{"compound": "Li4ZnGa2", "space_group": "R3m", "method": "DFT (r2SCAN)", "bulk modulus [GPa]": 44}
{"compound": "Fe2Ni", "space_group": "Immm", "method": "DFT (r2SCAN)", "bulk modulus [GPa]": 187, "measured": "Fe2Ni (alloy, Fm-3m): bulk modulus 101.6 GPa (298 K, adiabatic)"}
{"compound": "YNi4B", "space_group": "P6/mmm", "method": "DFT-PBEsol", "bulk modulus [GPa]": 179}
{"compound": "Ti8O13", "space_group": "R-3", "method": "r2SCAN+U", "bulk modulus [GPa]": 162}
{"compound": "HfVO3", "space_group": "R-3", "method": "r2SCAN+U", "bulk modulus [GPa]": 169}
{"compound": "BeV4Se8", "space_group": "F-43m", "method": "DFT (r2SCAN)", "bulk modulus [GPa]": 68}
{"compound": "BaZnO2", "space_group": "P3_121", "method": "DFT (r2SCAN)", "bulk modulus [GPa]": 93}
{"compound": "Ca2Mg3In", "space_group": "R-3m", "method": "DFT (r2SCAN)", "bulk modulus [GPa]": 35}
{"compound": "YMg3Pd4GeSb3", "space_group": "P-43m", "method": "r2SCAN+rVV10", "bulk modulus [GPa]": 94}
{"compound": "Cs2CaP2O6", "space_group": "R-3m", "method": "r2SCAN+rVV10", "bulk modulus [GPa]": 72}
{"compound": "Ca5In2Sb2P4", "space_group": "Pbam", "method": "DFT (r2SCAN)", "bulk modulus [GPa]": 51}
{"compound": "HgZn3Sb8", "space_group": "P2_1", "method": "DFT (r2SCAN)", "bulk modulus [GPa]": 43}
{"compound": "Cs2ScRe(CN)6", "space_group": "Fm-3m", "method": "r2SCAN+rVV10", "bulk modulus [GPa]": 78}
{"compound": "Ba3Ga2Ge4", "space_group": "P-62m", "method": "DFT (r2SCAN)", "bulk modulus [GPa]": 46}
{"compound": "BiNb3S6", "space_group": "P6322", "method": "DFT (r2SCAN)", "bulk modulus [GPa]": 79}
{"compound": "KCa3Al3Ge3O14", "space_group": "Cm", "method": "DFT (r2SCAN)", "bulk modulus [GPa]": 91}
{"compound": "D019 Fe3Sn", "method": "DFT (r2SCAN)", "bulk modulus [GPa]": 116}
{"compound": "Ca2AgNi2V2O8(AsO4)", "space_group": "P2_1/c", "method": "r2SCAN+U", "bulk modulus [GPa]": 102}
{"compound": "marcasite-type RuSb2", "method": "DFT (r2SCAN)", "bulk modulus [GPa]": 126}
{"compound": "NaCaTiTaO6", "space_group": "Pc", "method": "DFT (r2SCAN)", "bulk modulus [GPa]": 161}
{"compound": "Cu3In2CrO6", "space_group": "P6_3/mcm", "method": "r2SCAN+U", "bulk modulus [GPa]": 149}
{"compound": "Ta3O5F4", "space_group": "P2_1", "method": "DFT (r2SCAN)", "bulk modulus [GPa]": 109}
{"compound": "P2O5", "space_group": "Fdd2", "method": "DFT (r2SCAN)", "bulk modulus [GPa]": 43, "measured": "P2O5 (amorphous): bulk modulus 24.8 GPa (293 K)"}
{"compound": "KBaSnNb3O9", "space_group": "P3m1", "method": "DFT (r2SCAN)", "bulk modulus [GPa]": 169}